Calculated properties

Compound & Symmetry & experiment & Functional & Calculated bandgap energy [eV] \\
\hline
(AsH3)(H2S)7(As4S4)4 & P1, #1 & - & HSE06 hybrid DFT & 2.77 \\
LiNb2O4H & R-3m, #166 & - & HSE06 hybrid DFT & 2.20 \\
K2Na4(O2)3 & Pbca & - & r2SCAN+rVV10 & 3.26 \\
GeSi8 & F-43m, #216 & - & HSE06 hybrid DFT & 1.11 \\
In2O3 & P-3 & In2O3 (Ia-3): band gap 2.6 eV & HSE06 hybrid DFT & 2.39 \\
Ba3Zr2S7 & Cmcm, #63 & Ba3Zr2S7 (P42/mnm): band gap 1.28 eV (single crystal, 295 K, photoluminescence peak) & HSE06 hybrid DFT & 1.53 \\
trirutile Cr2WO6 & - & - & r2SCAN+U & 1.78 \\
Ag2ZnBe3Al2Te8 & P-4 & - & HSE06 hybrid DFT & 2.20 \\
NaLaGd6Zr2N10 & P-6m2, #187 & - & HSE06 hybrid DFT & 0.69 \\
CsCa3BiTi3Ta2O16 & P-1, #2 & - & HSE06 hybrid DFT & 3.18 \\
Sr2RhTaO6 & P21/c & - & HSE06 hybrid DFT & 3.12 \\
CsAgBr2 & Cmcm & - & HSE06 hybrid DFT & 3.32 \\